First-principles data

When CaF2 (Pmc21, no. 26) (under +2.25% shear between [100] and [010]) is calculated with GW (G0W0 from PBE), the theoretical bandgap energy is 10.01 eV. Experiment gives unstrained CaF2 (Fm-3m) a band gap of 12.0 eV.
When MgZn3Se4 (Pmm2, no. 25) is calculated with MACE-MPA-0 (machine-learned potential), the frequency of the lowest Γ-point optical mode (negative values denote imaginary frequencies) is 54.25 1/cm.
When Ag4BN2Cl (P4/mmm, no. 123) is calculated with revTPSS, the theoretical bandgap energy is 0.20 eV.
We ran GGA-PBEsol on a two-dimensional crystal of NbWTe4 (uniaxially strained by +1% along a shortest lattice vector) (remark: doubtful: the average over energy may be far from the value at the Fermi level itself, and can even change the other way) and found that its density of states N(E) averaged over approximately EF ± 0.2 eV is 0.654 states/eV per atom.
We ran GGA-PBEsol on Ge2BiSbTe5 (Cm, no. 8) (-0.8% (001) biaxial strain) and found that its strain energy Es is 1.351 meV/atom and its ⟨σ∥⟩ (tension positive) is -0.840 GPa.
We ran r2SCAN meta-GGA on Nb2MoVO8 (Pm, no. 6) (+2% [100] uniaxial strain) and found that its density of states N(E) averaged over approximately EF ± 0.4 eV is 0.366 states/eV per atom, its degree of spin polarisation around EF is 43.93 % and its maximum spin magnetic moment on a single atom is 1.623 μB.
When ReGa2 (P63/mmc, no. 194) is calculated with r2SCAN meta-GGA, the ρ is 11.26 g/cm^3, the nearest-neighbor distance averaged over all atoms is 2.494 Å, the cell length a is 3.506 Å, the lattice parameter c is 9.025 Å and the mean distance between the gallium site and the 3 closest atoms is 2.465 Å.
We ran DFT-LDA on AlN (F-43m, no. 216) and found that its E_form is -1.90 eV per atom. Measurements on AlN (wurtzite, P63mc) find a formation enthalpy of -318.4 kJ/mol (300 K).